{"compound": "Cu8GeS6", "space_group": "Pna21", "method": "r²SCANh", "net moment [μB per atom]": 0.0}
{"compound": "BaGa2SiSe6", "space_group": "P1", "method": "r²SCAN, quasi-harmonic to first order", "mean linear thermal expansion at 300 K by r2SCAN [10⁻⁶/K]": 13.9, "mean linear thermal expansion from 300 to 1000 K by r2SCAN [10⁻⁶/K]": 14.3, "mean Grüneisen parameter at 300 K by r2SCAN": 0.86, "thermal pressure coefficient at 300 K by r2SCAN [MPa/K]": 1.22}
{"compound": "Magnéli phase V₅O₉", "space_group": "#2", "method": "PBEsol+U", "electronic permittivity": 16.29, "lowest optical vibration [cm⁻¹]": -29, "highest vibration at Γ, with the longitudinal shift [cm⁻¹]": 729}
{"compound": "BaGa2O4", "space_group": "P63", "method": "r²SCANh", "volume [Å³ per atom]": 16}
{"compound": "As2 O8 Pb3", "space_group": "#15", "method": "HSE06", "net moment [μB per atom]": 0.0}
{"compound": "C5 Ta2 Zr3", "space_group": "#166", "method": "r²SCAN with the coupling to phonons", "Sommerfeld coefficient γ in r2SCAN [mJ/(mol K²)]": 9.34}
{"compound": "Cu5 La5 Ni2 (201̄)", "space_group": "#12", "system": "no spin", "method": "r2SCAN", "work function [eV]": 2.8}
{"compound": "O4 Pb2 Ti1", "space_group": "#62", "method": "HSE06", "remark": "without LO-TO splitting", "top optical phonon [cm⁻¹]": 752}
{"compound": "SrCoF6", "space_group": "R-3m", "method": "r²SCAN+U", "net moment [μB per atom]": 0.0}
{"compound": "O3 Rb2 Te1", "space_group": "#12", "method": "HSE06", "calculated band gap [eV]": 4.8}
{"compound": "Ag1 Al1 Hg2 S4", "space_group": "#121", "method": "a model fitted to full electron-phonon transport (PBEsol, on bands fitted to HSE06's, with spin-orbit coupling)", "best power factor with electrons, as a mean over directions, by a model fitted to full matrix elements [μW/(cm K²)]": 4.2}
{"compound": "As1 O5 V1", "space_group": "#9", "method": "r2SCAN", "volume [Å³ per atom]": 12, "experiment": "As1 O5 V1 (P21/c): volume = 11.92 Å³/atom (298 K, diffraction)"}
{"compound": "Cd1 Te2 Zn1", "space_group": "#122", "method": "HSEsol", "net moment [μB per atom]": 0.0}
{"compound": "Ba3SbBO3", "space_group": "P63/mmc", "method": "DD-r²SCANH with spin-orbit coupling", "excess of the least direct gap over the band gap by DD-r2SCANH [eV]": 0.02}
{"compound": "In2 S4 Sr1", "space_group": "#70", "method": "r²SCANh", "energy of formation [eV per atom]": -1.3}
{"compound": "Al3 C3 Y1", "space_group": "#194", "method": "r2SCAN", "bulk modulus [GPa]": 168}
{"compound": "zinc-blende GeSi", "space_group": "F-43m", "method": "r2SCAN", "electronic permittivity": 12.95, "lowest optical vibration at Γ [cm⁻¹]": 416, "highest vibration at Γ, with the longitudinal shift [cm⁻¹]": 416, "largest principal static permittivity": 13.0}
{"compound": "Ir2 Mg1 Sc3", "space_group": "#123", "method": "r2SCAN", "net moment [μB per atom]": 0.0}
{"compound": "BaPdS2", "space_group": "Cmcm", "system": "(110) surface", "method": "r²SCAN+rVV10", "surface energy [J/m²]": 0.5}
{"compound": "B2 O6 Sc1 Sm1", "space_group": "#148", "method": "HSE06", "density [g/cm³]": 4.60, "energy above competing phases [meV/atom]": 17}
{"compound": "stannite Ag₂ZnSnS₄", "method": "r²SCAN+rVV10", "volume [Å³ per atom]": 23}
{"compound": "Fe2Sc4O9", "space_group": "P-3c1", "method": "r²SCAN+U", "net moment [μB per atom]": 0.0}
{"compound": "Ir1 Ni1 Zr1", "space_group": "#74", "method": "r2SCAN", "root-mean-square Fermi velocity [10⁵ m/s]": 2.88, "plasma frequency along a [eV]": 3.98, "plasma frequency along b [eV]": 3.75, "plasma frequency along c [eV]": 3.74}
{"compound": "Ruddlesden-Popper Ba₂SnO₄", "space_group": "#139", "system": "temperature: 300, mass of: Ba, mass: 24.0", "method": "Boltzmann equation in r²SCAN, with Ba's mass set to 24", "mean lattice thermal conductivity at 300 K by the Boltzmann equation in r2SCAN, with one element's mass changed [W/(m K)]": 8.68, "lattice thermal conductivity in its best direction at 300 K by the Boltzmann equation in r2SCAN, with one element's mass changed [W/(m K)]": 9.82, "lattice thermal conductivity in its worst direction at 300 K by the Boltzmann equation in r2SCAN, with one element's mass changed [W/(m K)]": 6.41, "ratio of the best direction's lattice thermal conductivity to the worst's at 300 K by the Boltzmann equation in r2SCAN, with one element's mass changed": 1.53, "mean lattice thermal conductivity with one isotope of each element at 300 K by the Boltzmann equation in r2SCAN, with one element's mass changed [W/(m K)]": 8.75, "mean width of the phonons, as a share of their frequency, at 300 K by the Boltzmann equation in r2SCAN, with one element's mass changed [%]": 1.91}